Crystal; Space group; System; Theory; Remark; Result; measured
TiCo₄Al₃; P4/mmm, #123; -; r²SCAN; -; DOS within ~0.2 eV of E_F 0.595 states/eV per atom; -
Be₂Br₃I; Cm, #8; -; HSE06+D3; -; atomic volume 31.2 Å3/atom; -
Y₃Cd₄Al₂; C2/m, #12; -; HSE; -; calculated energy band gap 0.00 eV; -
CrIrGa; P3m1, #156; -; MS2; -; net magnetization 1.00 μB/atom; -
ZrO₂; Pca2₁, #29; shear strain of +1.5% between the [010] and [100] directions; r²SCAN; -; calculated E_g (direct) 4.492 eV; unstrained ZrO2 (monoclinic, P21/c): smallest direct gap = 5.3 eV (electron energy loss spectroscopy)
Zn₅Cu; P4/mmm, #123; -; TM; -; atomic volume 13.3 Å3/atom; -
KIBr₂; R3̄m, #166; -; GGA-PBEsol; -; electron effective mass m* 0.69 m0; -
MoPd₅; P6̄2m, #189; -; EAM (force field); without LO-TO splitting; highest Γ-point phonon frequency 198 cm-1; -
KPH; P1, #1; ε_[100] = -3%, uniaxial; GGA-PBEsol; -; electron effective mass m* 0.47 m0; -
BaC₂; C2/c, #15; -; r²SCAN; -; "lattice constant a 7.580 angstrom; lattice constant b 4.753 angstrom; D_calc 3.823 g/cc; avg. NN distance r_NN 1.826 angstrom; conventional-cell β 109.1 °"; BaC2 (I4/mmm): density = 3.9 g/cm³ (X-ray density)
Mo₄NbN₄; I4/m, #87; -; MACE-MPA-0 (machine-learned potential); -; lowest optical-branch frequency at the BZ center (negative for an imaginary mode) 70.05 cm-1; -
CdZrCu₄; F4̄3m, #216; -; BLYP; -; atomic volume 15.2 Å3/atom; -
Mn₂Al₃Ga₃; C222, #21; (001)-plane biaxial strain: -1.2%; GGA-PBEsol; -; net magnetization 0.45 μB/atom; -
Ti₂InAl; P4/mmm, #123; -; MACE-MPA-0 (machine-learned potential); -; "G_Hill 65.46 GPa; Hill Young's modulus E_H 163.9 GPa; elastic constant C11 198.3 GPa; elastic constant C12 45.83 GPa; elastic constant C13 85.30 GPa; elastic constant C33 161.5 GPa"; -
W3MoS8; Imm2; -; GFN1-xTB (tight binding); doubtful: it relaxed to a cell whose proportions differ from the given one's by over 8%; electron effective mass m* 0.82 m0; -
CsO2Cl; Cmcm; -3% biaxial strain in the (100) plane; r2SCAN0; -; calculated E_g (direct) 5.588 eV; -
TaTe2; Fmm2; -; r2SCAN+D3(BJ)-ATM; -; "DOS within ~0.2 eV of E_F 0.870 states/eV per atom; average Fermi velocity 2.682 10⁵ m/s"; -
MgBe₂Zn₃Te₆; P3m1, #156; -; SevenNet-l3i5 (machine-learned potential); -; atomic volume 28.3 Å3/atom; -
Ta₃WB₃; R3m, #160; -; GGA-PBEsol; -; atomic volume 12.7 Å3/atom; -
Ni5GaAs; P4/mmm; -; SevenNet-0 (machine-learned potential); -; "G_Hill 49.16 GPa; Hill Young's modulus E_H 135.7 GPa; elastic constant C11 221.6 GPa; elastic constant C12 158.4 GPa; elastic constant C13 178.8 GPa; elastic constant C33 236.1 GPa"; -
Ru₂NiSn₃; Cmmm, #65; -; PBEsol+DMFT; -; "largest long-lived d-shell local moment in the paramagnetic state 0.135 μB; maximum equal-time d-shell moment 1.443 μB; quasiparticle mass enhancement 1.209"; -
MnFeZn₂; I4/mmm, #139; external pressure of 3 GPa; LDA; -; net magnetization 1.20 μB/atom; -
Cr2TiTe2Se2; Cm; -0.5% uniaxial strain along [100]; PBEsol+DMFT; -; "largest long-lived d-shell local moment in the paramagnetic state 3.675 μB; maximum equal-time d-shell moment 3.852 μB"; -
CaB₂F₈; P3̄m1, #164; -; r2SCAN+rVV10; doubtful; hole effective mass m_h* harmonically averaged over directions 7.040 m0; -